DFT results

[DFT (LDA)] HgIn [P-6m2]: average volume per atom = 24 Å³/atom [expt.: HgIn (R-3m): volume 24.25 Å³/atom (diffraction)]
[SevenNet-0 (machine-learned potential)] MnFeNi2 [Pmmm], +2.4% biaxial strain in the (001) plane (remark: not the ground state): average volume per atom = 12 Å³/atom
[SevenNet-l3i5 (machine-learned potential)] NbCrP [Pnma]: average volume per atom = 14 Å³/atom
[GFN1-xTB (tight binding)] GeC7 [P-43m]: average volume per atom = 7 Å³/atom
[DFT-PBEsol] MgZnS2 [Cm], +1.2% biaxial strain in the (001) plane: average volume per atom = 21 Å³/atom
[MACE-MPA-0 (machine-learned potential)] CsCl-type CaTl [Pm-3m]: average volume per atom = 30 Å³/atom [expt.: volume 28.47 Å³/atom (diffraction)]
[DFT (r2SCAN)] Sr2HgB2O6 [R-3m], -3% biaxial strain in the (0001) plane: average volume per atom = 13 Å³/atom
[DFT (r2SCAN)] InAl2As2Sb [Imm2], -3% uniaxial strain along [001]: average volume per atom = 26 Å³/atom
[DFT-PBEsol] In3Ga2P4As [R3m], at 4 GPa: average volume per atom = 23 Å³/atom
[PET-MAD-S 1.6 (machine-learned potential)] AgCu2Sn [Fm-3m], +3% biaxial strain in the (111) plane: average volume per atom = 16 Å³/atom
[PET-OMat-S (machine-learned potential)] ZrMoN2 [P-6m2]: average volume per atom = 13 Å³/atom
[SevenNet-0 (machine-learned potential)] NaAg3O2 [R-3m], at 7.5 GPa (remark: doubtful: it relaxed to a cell whose proportions differ from the given one's by over 8%): average volume per atom = 17 Å³/atom [expt.: NaAg3O2 (Ibam) at ambient pressure: volume 16.00 Å³/atom (diffraction)]